Calculated properties

[rigid-ion Morse (force field)] α-quartz GeO2 (space group P3221): volume per atom = 16.6 A^3/atom; vs experiment: volume 13.53 Å³/atom (diffraction)